We ran r²SCAN+U on tetragonal BaYCo2O5 (space group P4mm, no. 99) and found that its volume per atom is 12.7 Å^3/atom. Measurements on BaYCo2O5 (P4/mmm) find a volume of 12.61 Å³/atom (diffraction).
When rhombohedral NiO2 (space group R-3m, no. 166) is calculated with HSE06, the calculated band gap Eg is 2.56 eV.
We ran HSE06 on Rb4LiAgO4 (space group C2/m) and found that its net magnetic moment μ is 0.00 μB per atom.
When monoclinic Rh2TeBr5 (space group C2/m, no. 12) is calculated with r²SCAN+D4, the net magnetic moment μ is 0.00 μB per atom.
We ran HSE06 on RbLiWO4 (space group I-4) and found that its E_f is -2.26 eV/atom.
We ran HSE06 on fergusonite HoTaO4 (space group C2/c, no. 15) and found that its volume per atom is 12.1 Å^3/atom.
We ran r²SCAN on monoclinic Na2SrNiF6 (space group P21/c, no. 14) and found that its calculated direct gap Eg^dir is 3.53 eV.
We ran r²SCAN on monoclinic NaB3O5 (space group P21, no. 4) and found that its E_f is -2.53 eV/atom. As measured, NaB3O5 (monoclinic, P21/c) has a formation enthalpy of -2299.1 kJ/mol (298 K).
When tetragonal CsAg2PS4 (space group I-42m, no. 121) is calculated with r²SCAN+rVV10, the calculated density is 4.42 g cm⁻³, the energy above the convex hull of competing phases is 21 meV atom⁻¹ and the E_coh per atom is 3.44 eV/atom.
We ran r²SCAN+rVV10 on NaFe2O3 (space group P-3m1) and found that its volume per atom is 10.2 Å^3/atom. Measurements on it find a volume of 10.42 Å³/atom (diffraction).
We ran r²SCAN+U on tetragonal Rb2MoBr4 (space group P4/mmm, no. 123) and found that its E_f is -1.45 eV/atom.
We ran r²SCAN+rVV10 on orthorhombic PbSnS3 (space group Pnma, no. 62) and found that its net magnetic moment μ is 0.00 μB per atom.
When trigonal Rb2LiCrBr6 (space group P-3m1, no. 164) is calculated with r²SCAN+rVV10, the E_f is -1.61 eV/atom.
We ran HSEsol on tetragonal K2MgZnP2 (space group P-4m2, no. 115) and found that its volume per atom is 23.0 Å^3/atom.
When tetragonal Ca2Zr2Co3Si3 (space group P4/nmm, no. 129) is calculated with r²SCAN, the calculated density is 4.59 g cm⁻³, the energy above the convex hull of competing phases is 62 meV atom⁻¹, the E_coh per atom is 4.97 eV/atom and the electronic DOS g(EF) is 0.70 per eV per atom.
When monoclinic Si2B3O4S3 (space group C2/m, no. 12) is calculated with r²SCAN+rVV10, the calculated band gap Eg is 3.14 eV.
We ran r²SCAN on rhombohedral LiBaLaWO6 (space group R3, no. 146) and found that its volume per atom is 13.0 Å^3/atom.
We ran optB86b-vdW on 1T-Nb2CS2 and found that its calculated density is 5.46 g cm⁻³ and its electronic DOS g(EF) is 0.28 per eV per atom.
When Li2MgS2 (space group P3m1) is calculated with r²SCAN, the net magnetic moment μ is 0.00 μB per atom.
We ran HSE06 on Ho4MgS7 (space group Cm) and found that its volume per atom is 21.6 Å^3/atom.
We ran HSE06 on monoclinic Bi2TeO6 (space group P21/c, no. 14) and found that its calculated band gap Eg is 2.98 eV.
We ran r²SCAN+U on Bi2NiCrO6 (space group R3) and found that its calculated density is 8.67 g cm⁻³, its energy above the convex hull of competing phases is 62 meV atom⁻¹ and its electronic DOS g(EF) is 0.25 per eV per atom.
When tetragonal LiNi8 (space group I4/mmm, no. 139) (transition: Curie) is calculated with PBE force theorem, Monte Carlo, the Curie temperature from the magnetic force theorem is 308 K.
We ran HSEsol on monoclinic LiCd2InSe4 (space group Cm, no. 8) and found that its calculated band gap Eg is 1.63 eV.
When monoclinic FrTlLu2Se4 (space group P2/m, no. 10) is calculated with HSEsol, the net magnetic moment μ is 0.00 μB per atom.
We ran r²SCAN+rVV10 on CuCl-IV and found that its net magnetic moment μ is 0.00 μB per atom.
When CaBr2·6H2O (space group P321) is calculated with r²SCAN+D3, the volume per atom is 10.5 Å^3/atom. Measurements on it find a volume of 11.04 Å³/atom (diffraction).
When orthorhombic KCuF4 (space group Cmcm, no. 63) is calculated with r²SCAN, the volume per atom is 14.4 Å^3/atom.
We ran HSE06 on orthorhombic Lu2Cd2O5 (space group Cmcm, no. 63) and found that its calculated direct gap Eg^dir is 3.35 eV and its calculated density is 9.05 g cm⁻³.
We ran an optimally tuned hybrid (PBE-based) on rhombohedral K2PbCr2O8 (space group R-3m, no. 166) and found that its tuned short-range Fock exchange fraction α is 19.0 % and its Wannier spread Ω of the orbital used for tuning is 1.12 Å².
We ran r²SCAN on monoclinic Zr8TiO (space group C2/m, no. 12) and found that its volume per atom is 20.8 Å^3/atom.
We ran r²SCAN on monoclinic K2PdI2Br4 (space group Cm, no. 8) and found that its calculated density is 4.21 g cm⁻³, its energy above the convex hull of competing phases is 21 meV atom⁻¹ and its E_coh per atom is 2.54 eV/atom.